compound	symmetry	system	method	remark	result	expt.
VWSi4	Cmmm	[100] axis strained uniaxially by +0.5%	r²SCAN	-	d_max from V to its first coordination shell 2.606 Å; mean ε_trans -0.056 %	-
Cd2PI	R3m	ε_biax = +1.5% in the (0001) plane, all other strains zero	GGA-PBEsol	-	mean nearest-neighbour (NN) spacing 2.600 Å; minimum first-shell coordination distance d_min of P 2.440 Å; d_max from P to its first coordination shell 2.546 Å	-
spinel cobalt orthosilicate	-	at p = 12 GPa	DFT-LDA	-	electronic DOS in a window of about ±0.4 eV centered on the Fermi energy 0.541 states/eV per atom; spin polarisation near the Fermi level -97.61 %; maximum local spin moment 2.503 μB	Co2SiO4 (Pnma) at ambient pressure: ordered moment = 3.87 μB (single crystal, for Co, Co1 site (4a), neutron diffraction)
TaNb3Co8	R3m	ε_biax = +1.5% in the (0001) plane	GGA-PBEsol	-	electronic DOS in a window of about ±0.4 eV centered on the Fermi energy 1.523 states/eV per atom; strain energy 8.707 meV/atom; mean in-plane stress (negative in compression) 7.269 GPa	-
NbTiMo2	Fm-3m	-	PET-MAD-S 1.6 (machine-learned potential)	-	formation enthalpy -0.09 eV per atom	-
Cu6Ir3Pt	P-6m2	ε_biax = +2.4% in the (0001) plane, all other strains zero	PW91	-	electronic DOS in a window of about ±0.2 eV centered on the Fermi energy 1.000 states/eV per atom	-
Mg3S2Te	P3m1	-	PET-OMAD-S (machine-learned potential)	-	formation enthalpy -1.17 eV per atom	-
BVSi2	R3m	at p = 4 GPa	PET-OMat-S (machine-learned potential)	-	mean atomic volume 12.1 Å³/atom	-
VFe2Sn	Fm-3m	-	GGA-PBE	not the ground state; doubtful	magnetic moment per atom 0.23 μB/atom	-
W2Mo2Se3Te5	Pm	[010] axis strained uniaxially by +1.5%	r2SCAN+rVV10	-	electronic DOS in a window of about ±0.4 eV centered on the Fermi energy 0.272 states/eV per atom; strain energy 1.976 meV/atom; axial stress under uniaxial loading (tensile positive) 1.590 GPa	-
AlB3N4	Pmm2	at p = 4 GPa	HSE	-	computed band gap E_g 3.66 eV	-
Li2TaNbO6	R3	+2.25% shear, axes [11-20] and [0001]	GGA-PBEsol	-	computed lowest direct bandgap 3.477 eV	-
Pb3HfTi2O9	P4/mmm	-	MACE-MPA-0 (machine-learned potential)	-	lowest zone-center optical phonon frequency (negative if imaginary) -201.4 cm^-1	-
CuS	P42/mmc	+2% biaxial strain in the (001) plane	revPBE	-	mean atomic volume 19.6 Å³/atom	unstrained CuS (P63/mmc): volume = 16.96 Å³/atom (295 K, diffraction)
ZnSiAsSb	R3m	ε_biax = +1% in the (0001) plane	SevenNet-l3i5 (machine-learned potential)	-	strain energy 1.056 meV/atom; mean in-plane stress (negative in compression) 0.672 GPa	-
WV2ReS8	P-6m2	-	optB88-vdW	-	magnetic moment per atom 0.16 μB/atom	-
cadmium metaarsenate	P-31m	-	GGA-PBE	without LO-TO splitting	highest phonon wavenumber at q = 0 (without LO–TO splitting) 701 cm^-1	-
MgZn2Se3	P3m1	cell parameters taken from MgZn2S3	HSE06@PBE	-	computed lowest direct bandgap 3.236 eV	-
SnZnSSe	P-6m2	-	rev-vdW-DF2	-	formation enthalpy -0.47 eV per atom	-
Na2CaZrO4	C2/m	-	GGA-PBEsol	-	mean atomic volume 12.9 Å³/atom	-
LaYV2O6	P4/mmm	-	r²SCAN	not the ground state; doubtful	magnetic moment per atom 0.40 μB/atom	-
Ni4In3Al3	P2/m	[100] axis strained uniaxially by -1.2%	GGA-PBE	-	a-axis lattice constant 5.109 Å; unit-cell edge length b 4.214 Å; lattice parameter c 7.416 Å; density ρ 6.865 g/cc; mean nearest-neighbour (NN) spacing 2.477 Å; minimum first-shell coordination distance d_min of Ni 2.409 Å	-
Ag3Bi2SbS6	P-3m1	at p = 3 GPa	GGA-PBE	-	a-axis lattice constant 3.979 Å; lattice parameter c 18.59 Å; density ρ 6.878 g/cc; mean nearest-neighbour (NN) spacing 2.752 Å; minimum first-shell coordination distance d_min of Bi 2.827 Å; d_max from Bi to its first coordination shell 2.828 Å	-
Fe3Co	R-3m	-	r²SCAN	-	magnetic moment per atom 2.38 μB/atom	Fe3Co (phase not stated): saturation moment per atom = 2.5 μB (approximate peak value of Fe-Co alloys near this composition)
YIn4N5	I4/m	ε_biax = +0.75% in the (001) plane	GGA-PBEsol	-	direction-averaged hole mass m_h (harmonic mean) 0.547 m₀; strain energy 1.311 meV/atom; mean in-plane stress (negative in compression) 2.285 GPa	-
SnSi4C2Ge3	Cm	-	GFN1-xTB (tight binding)	-	electronic DOS in a window of about ±0.2 eV centered on the Fermi energy 0.163 states/eV per atom	-
Sr2NbSnO6	P4/mmm	-	TPSS	-	electronic DOS in a window of about ±0.2 eV centered on the Fermi energy 0.397 states/eV per atom	-
MoReTe4	P-6m2	-	DFT-LDA	-	electronic DOS in a window of about ±0.2 eV centered on the Fermi energy 0.657 states/eV per atom; maximum local spin moment 0.001 μB	-
PbSnTe2	P4/mmm	[100] axis strained uniaxially by +0.75%	PET-MAD-S 1.6 (machine-learned potential)	-	mean atomic volume 34.0 Å³/atom	-
GaAlBN3	P3m1	at 9 GPa	r²SCAN	-	direction-averaged hole mass m_h (harmonic mean) 0.584 m₀	-
WMoSTe3	P3m1	-	HSEsol	-	computed lowest direct bandgap 1.223 eV	-
Sr2TiPbO6	P4/mmm	-	GGA-PBE	-	mean atomic volume 14.2 Å³/atom	-